{"compound": "WPt5", "space_group": "P-62m", "system": "at 6 GPa", "method": "HSE06", "lowest zone-center optical phonon frequency (negative if imaginary) [cm^-1]": 75.23}
{"compound": "CsRbSe", "space_group": "F-43m, cubic", "method": "BEEF-vdW", "lowest zone-center optical phonon frequency (negative if imaginary) [cm^-1]": 65.35}
{"compound": "SrPb2SnO", "space_group": "P4/mmm, tetragonal", "method": "LDA", "remark": "doubtful", "DOS near E_F (about ±0.2 eV) [states/eV per atom]": 0.195}
{"compound": "Fr4Ag3AuS4", "space_group": "C2/m, monoclinic", "method": "PBEsol", "harmonic mean of the directional hole effective masses [m₀]": 0.994, "Voigt–Reuss–Hill shear modulus [GPa]": 5.30, "Hill-averaged Young's modulus [GPa]": 13.32, "highest Gamma-point phonon wavenumber of the calculated cell [cm^-1]": 336.1, "mixing energy relative to FrAgS and FrAuS in the Cmcm structure [meV/atom]": -1.152, "ν_H": 0.257}
{"compound": "Al4N3As", "space_group": "Pmm2, orthorhombic", "method": "r2SCAN", "mass density [g/cm^3]": 3.692, "mean NN distance [Å]": 1.973, "a-axis lattice constant [Å]": 3.238, "lattice parameter b [Å]": 6.827, "lattice constant c [Å]": 4.574, "average first-shell bond length around the Al site [Å]": 1.933}
{"compound": "BNbO4", "space_group": "I-4, tetragonal", "method": "r2SCAN", "atomic volume [Å^3/atom]": 18, "measured": "BNbO4 (I41/amd): volume = 8.81 Å³/atom (diffraction)"}
{"compound": "Zr5VN6", "space_group": "P-3m1, trigonal", "method": "rMS-RPBEl", "remark": "not the ground state; doubtful", "DOS near E_F (about ±0.4 eV) [states/eV per atom]": 0.463}
{"compound": "WSi5C6", "space_group": "C222, orthorhombic", "method": "PBEsol", "bulk modulus B_0 [GPa]": 214}
{"compound": "HgZn3S2Te2", "space_group": "R3m", "method": "Stillinger-Weber (force field)", "Voigt–Reuss–Hill shear modulus [GPa]": 27.19, "Hill-averaged Young's modulus [GPa]": 73.90, "elastic constant C11 [GPa]": 144.1, "elastic constant C12 [GPa]": 77.02, "elastic constant C13 [GPa]": 61.62, "elastic constant C33 [GPa]": 109.7}
{"compound": "hexagonal Gd2O3", "system": "under biaxial strain of -3.6% in the (10-10) plane", "method": "optB88-vdW+U", "net magnetization [μB per atom]": 2.8}
{"compound": "Lu6AlGaN2", "space_group": "Fm-3m", "method": "r2SCAN", "mass density [g/cm^3]": 10.06, "mean NN distance [Å]": 2.487, "a-axis lattice constant [Å]": 9.187, "mean bond length between the Lu site and its 2 nearest neighbours [Å]": 2.297}
{"compound": "KMg2InSe2S2", "space_group": "Fmm2, orthorhombic", "method": "PBEsol", "Debye characteristic temperature from elastic data [K]": 195.8}
{"compound": "SrCuIn2Ge", "space_group": "I4mm, tetragonal", "method": "PBEsol", "bulk modulus B_0 [GPa]": 60}
{"compound": "CoNi2CuAl4", "space_group": "Pmmm, orthorhombic", "method": "SOGGA", "formation energy [eV atom⁻¹]": -0.5}
{"compound": "CdY2SiO6", "space_group": "R-3, rhombohedral", "system": "same cell size and shape as CdLa2SiO6", "method": "r2SCAN", "remark": "without LO-TO splitting", "highest phonon wavenumber at q = 0 (without LO–TO splitting) [cm^-1]": 687}
{"compound": "β-MoB", "space_group": "Cmcm, orthorhombic", "system": "under biaxial strain of +3.6% in the (100) plane", "method": "HSEsol", "remark": "without LO-TO splitting", "highest phonon wavenumber at q = 0 (without LO–TO splitting) [cm^-1]": 628}
{"compound": "TaAu", "space_group": "P4/nmm, tetragonal", "method": "N12", "formation energy [eV atom⁻¹]": 0.0}
{"compound": "wurtzite SiC", "system": "-0.5% [11-20] uniaxial strain", "method": "r2SCAN", "a-axis lattice constant [Å]": 3.073, "lattice constant c [Å]": 5.049, "mass density [g/cm^3]": 3.235, "mean NN distance [Å]": 1.878, "shortest center-to-vertex distance in the Si coordination polyhedron [Å]": 1.878, "longest Si bond length in the first coordination shell [Å]": 1.896, "measured": "unstrained SiC (2H wurtzite, P63mc): density = 3.2 g/cm³ (single crystal, X-ray density, X-ray diffraction); unstrained SiC (2H, P63mc): a = 3.08 Å (approximate value)"}
{"compound": "TaWV2C4", "space_group": "P3m1", "method": "r2SCAN", "formation energy [eV atom⁻¹]": -0.2}
{"compound": "Cs2KLa3Te6", "space_group": "C2/m, monoclinic", "method": "r2SCAN", "atomic volume [Å^3/atom]": 43}
{"compound": "ThSi2-type YSi2", "system": "+3% [100] uniaxial strain", "method": "HISS", "DOS near E_F (about ±0.2 eV) [states/eV per atom]": 0.308, "energy difference ΔE with respect to the unstrained lattice [meV/atom]": 2.810, "uniaxial tensile stress (negative in compression) [GPa]": 1.595}
{"compound": "Cs3Au2I", "space_group": "P4/mmm, tetragonal", "method": "rSCAN", "remark": "doubtful: it includes the strain energy of another functional's geometry", "formation energy [eV atom⁻¹]": -0.8}
{"compound": "zincblende ZnSe", "method": "Stillinger-Weber (force field)", "atomic volume [Å^3/atom]": 23, "measured": "volume = 22.76 Å³/atom (diffraction)"}
{"compound": "D022 MoNi3", "method": "LDA", "remark": "doubtful: it includes the strain energy of another functional's geometry", "formation energy [eV atom⁻¹]": -0.1}
{"compound": "CdZn5S5Se", "space_group": "P3m1", "method": "PET-MAD-S 1.6 (machine-learned potential)", "elastic constant C44 [GPa]": 23.44, "ν_H": 0.318, "v_L (polycrystal) [km/s]": 4.888, "S-wave velocity of the polycrystalline material [km/s]": 2.524, "Debye characteristic temperature from elastic data [K]": 304.9}
{"compound": "CaLuRh2", "space_group": "P4/mmm", "method": "PET-OMat-S (machine-learned potential)", "elastic constant C44 [GPa]": 32.12, "ν_H": 0.297, "v_L (polycrystal) [km/s]": 3.890, "S-wave velocity of the polycrystalline material [km/s]": 2.091, "Debye characteristic temperature from elastic data [K]": 258.1}
{"compound": "ZrIrCuIn", "space_group": "F-43m, cubic", "method": "LDA+SOC", "DOS near E_F (about ±0.2 eV) [states/eV per atom]": 0.711, "mean magnitude of the group velocity on the Fermi surface [10⁵ m/s]": 3.441}
{"compound": "CsRbGeBr2Cl2", "space_group": "I4mm, tetragonal", "method": "PBEsol", "calculated E_g [eV]": 1.1}
{"compound": "In7P2As3Sb2", "space_group": "R3m, rhombohedral", "system": "-2.25% [1-100] uniaxial strain", "method": "r2SCAN", "calculated E_g [eV]": 0.0}
{"compound": "Cd4Bi2O", "space_group": "I4/mmm", "method": "r2SCAN", "atomic volume [Å^3/atom]": 24}
{"compound": "NaLuSb2O6", "space_group": "R3, rhombohedral", "method": "r2SCAN+D3(BJ)-ATM", "formation energy [eV atom⁻¹]": -2.1}
{"compound": "1T-SiTe2", "space_group": "P-3m1", "system": "+1% uniaxial strain along [11-20]", "method": "rVV10", "remark": "doubtful", "DOS near E_F (about ±0.2 eV) [states/eV per atom]": 0.524}